TiTaSbO6 (space group Pna21)
functional: r2SCAN meta-GGA
calculated band gap: 2.44 eV

Zr2CAs (space group P63/mmc)
functional: r2SCAN meta-GGA
calculated band gap: 0.00 eV

BaGa$_{4}$O$_{7}$ (space group No. 15)
functional: DD-r²SCANH with spin-orbit coupling
calculated band gap: 5.93 eV

α-sodium aluminate
functional: HSE06 hybrid DFT
calculated band gap: 6.86 eV

BaIBr (barium bromoiodide) (space group No. 62)
functional: HSE06 hybrid DFT
calculated band gap: 4.44 eV
expt.: band gap = 5.58 eV (measured exciton peak)

CsDyS2 (space group R-3m)
functional: HSE06 hybrid DFT
remark: 4f levels left out
calculated band gap: 2.99 eV

K$_{2}$Zn$_{3}$Se$_{4}$ (space group No. 72)
functional: G0W0 with spin-orbit coupling
calculated band gap: 3.46 eV
expt.: K2Zn3Se4 (P2/c): band gap = 2.97 eV (powder, diffuse reflectance)

Ba$_{24}$Cr$_{7}$WO$_{48}$ (space group No. 8)
functional: HSE06 hybrid DFT
calculated band gap: 1.88 eV